[HSE06] beta-cesium chloride, (001) face, 3.4 Å slab: calculated lowest direct bandgap = 5.514 eV [experiment: bulk CsCl (Pm-3m): band gap 8.4 eV (approximate, exciton absorption not clearly separated, optical absorption)]
[rSCAN] ScAlN2 (R3m), (11-20) surface, 9.8 Å film: calculated lowest direct bandgap = 2.349 eV
[PBE+D3(BJ)] KSbS₂ (C2/c), (001) face, 14.8 Å slab: calculated lowest direct bandgap = 1.429 eV [experiment: bulk KSbS2 (C2/c): band gap 1.67 eV (polycrystal, 300 K, database entry flagged as not calculated)]
[PBEsol+D3(BJ)] CdZn₂S₂Se (I4̄m2), (100) face, 4.0 Å slab: calculated lowest direct bandgap = 2.218 eV
[optB88-vdW] tin dioxide (P3₂21): calculated lowest direct bandgap = 1.333 eV [experiment: SnO2 (P42/mnm): band gap 3.7 eV (n-type)]
[PBE] body-centered tetragonal zinc oxide, (100) face, 5.5 Å slab: calculated lowest direct bandgap = 1.409 eV [experiment: bulk ZnO (P63mc): band gap 3.4 eV]
[HSE06] ScInO₃ (R3̄): calculated lowest direct bandgap = 5.334 eV
[r2SCAN] chalcopyrite silver indium selenide, (110) face, 8.6 Å slab: calculated lowest direct bandgap = 1.425 eV [experiment: bulk AgInSe2 (chalcopyrite, I-42d): band gap 1.24 eV]